First-principles data

PBEsol predicts that CsNbO$_3$ [R3m] has a formation energy of -2.46 eV/atom. HSE06 gives Hf2Al [P-62m] (on the lattice of Ti2Al) a D(E) averaged from about 0.2 eV below to about 0.2 eV above E$_F$ of 0.447 states/eV per atom. In experiments on GeO2 (P42/mnm), the volume is 9.21 Å³/atom (diffraction). SevenNet-l3i5 (machine-learned potential) predicts that GeO2 [Pa-3] has a V/N of 9.0 Å³/atom. EAM (force field) predicts that Mo$_2$Al [I4/mmm] (remark: doubtful: it relaxed to a cell whose proportions differ from the given one's by over 8%) has an elastic stiffness constant C$_{44}$ of 72.58 GPa, a ν$_H$ of 0.309, a polycrystalline longitudinal sound velocity of 5.707 km/s, a polycrystalline shear wave velocity of 3.000 km/s and a θ$_D$ from elastic constants of 394.9 K. AM05+SOC predicts that PtAl$_3$ [Pm$\bar{3}$m] has a V/N of 14.8 Å³/atom. r2SCAN predicts that Ru3Al5 [Amm2] (on the lattice of Ag3Al5) has a mean NN distance of 2.611 Å and a ⟨d⟩ from the Ru site to its 12 NNs of 2.830 Å. M06-SX gives Pb$_3$Sc$_4$O$_9$ [R$\bar{3}$] a calculated bandgap energy of 3.57 eV. PBEsol predicts that CdBe$_2$S$_2$Se [Imm2] has a formation energy of -0.83 eV/atom. MS2 predicts that ZrNiCuAl [F-43m] has a D(E) averaged from about 0.2 eV below to about 0.2 eV above E$_F$ of 0.439 states/eV per atom and a ⟨v$_F$⟩ of 3.818 10⁵ m/s. HSE12s gives TiSiO$_4$ [I$\bar{4}$] a calculated min. direct gap of 6.536 eV. r2SCAN predicts that Sr$_2$Ga$_2$Si$_2$PN$_5$ [P1] has a lowest q = 0 optical phonon frequency ν$_{opt}$ (minus sign if imaginary) of 96.84 1/cm, a mean high-frequency relative permittivity of 5.715 and a n$_{avg}$ (long-wavelength limit, mean over directions) of 2.391. r2SCAN gives LiBiS$_2$ [R$\bar{3}$m] (+0.75% biaxial strain in the (0001) plane) a calculated min. direct gap of 1.712 eV. r2SCAN gives Pb$_3$Si$_2$C$_3$ [Fmm2] a density of 7.518 g/cm^3, a mean NN distance of 2.088 Å, a lattice parameter a of 6.236 Å, a unit cell dimension b of 7.589 Å, a c of 13.33 Å and a ⟨d⟩ from the Pb site to its 4 NNs of 2.820 Å. vdW-DF3-opt2 predicts that Cu$_3$AlS$_4$ [I$\bar{4}$2m] (remark: doubtful: it includes the strain energy of another functional's geometry) has a formation energy of -0.62 eV/atom. mBJ gives Li$_2$PdH$_4$ [I4/mmm] a hole effective mass (harmonic mean over directions) of 1.473 m_e. r2SCAN gives AlIn3AsSb3 [Pmm2] (remark: doubtful: the gap is so narrow that the bands may be inverted) a conduction-band effective mass of 0.03 m_e. RPA@PBEsol gives TiPdNiGa [F$\bar{4}$3m] (remark: doubtful: it includes the strain energy of another functional's geometry) a formation energy of -0.60 eV/atom. Experiment gives unstrained SiO2 (P42/mnm) an optical gap of 8.75 eV (single crystal, 290 K, optical absorption threshold). PBE0 gives SiO2 [C2] (+1.5% uniaxial strain along [100]) a calculated min. direct gap of 8.295 eV. PBEsol gives Nb2Pt [I4/mcm] (at 6 GPa) a V/N of 16.9 Å³/atom. r2SCAN gives Hf$_3$SnO$_8$ [P$\bar{4}$3m] a Hill shear modulus of 48.02 GPa, a Hill-averaged Young's modulus of 135.2 GPa, an elastic stiffness constant C$_{11}$ of 353.7 GPa, an elastic stiffness constant C$_{12}$ of 191.4 GPa and an elastic stiffness constant C$_{44}$ of 33.33 GPa. HSE06 gives Ti$_6$PdSn [Pm$\bar{3}$] (remark: without LO-TO splitting) a highest phonon wavenumber at q = 0 (without LO–TO splitting) of 349 1/cm. PET-OMat-S (machine-learned potential) gives Ga$_6$N$_2$P$_2$BiSb [P1] a formation energy of -0.10 eV/atom. PBEsol predicts that LuInB$_2$O$_6$ [R$\bar{3}$] has a lowest q = 0 optical phonon frequency ν$_{opt}$ (minus sign if imaginary) of 119.3 1/cm, a mean high-frequency relative permittivity of 3.634, a n$_{avg}$ (long-wavelength limit, mean over directions) of 1.906 and a refractive index difference n$_e$ − n$_o$ of -0.109. PBEsol gives Ni$_3$AgAu$_2$In$_6$ [R$\bar{3}$] a lowest q = 0 optical phonon frequency ν$_{opt}$ (minus sign if imaginary) of 57.42 1/cm.